At the PET-OMat-S (machine-learned potential) level, Ca₃Ag₃P₂Bi [P6̄, #174] shows an atomic volume of 22.5 A^3/atom.

At the PET-MAD-S 1.6 (machine-learned potential) level, titania [Fd3̄m, #227] shows an atomic volume of 24.2 A^3/atom. As measured, TiO2 (P42/mnm) has a volume of 10.41 Å³/atom (diffraction).

According to SevenNet-l3i5 (machine-learned potential), LuGaO₃ [P6₃/mmc, #194] has an atomic volume of 12.1 A^3/atom.

At the DFT-PBEsol level, Mg₂ZrSnO₆ [Fm3̄m, #225] shows an atomic volume of 13.1 A^3/atom.